InAuSr(100) [No. 62], 3.8 Å slab by HSE06 => calculated band gap 0.00 eV
CrTa8(110) [No. 139], 13.8 Å slab by HSE06 => calculated band gap 0.00 eV
calcium aluminum silicon nitride (CaAlSiN3) [No. 4] by r2SCAN => calculated band gap 3.83 eV [experiment: CaAlSiN3 (alloy, Cmc21): band gap 5.0 eV]
Ag2NiCo3Sb8 [No. 8] by HSE06 => calculated band gap 0.00 eV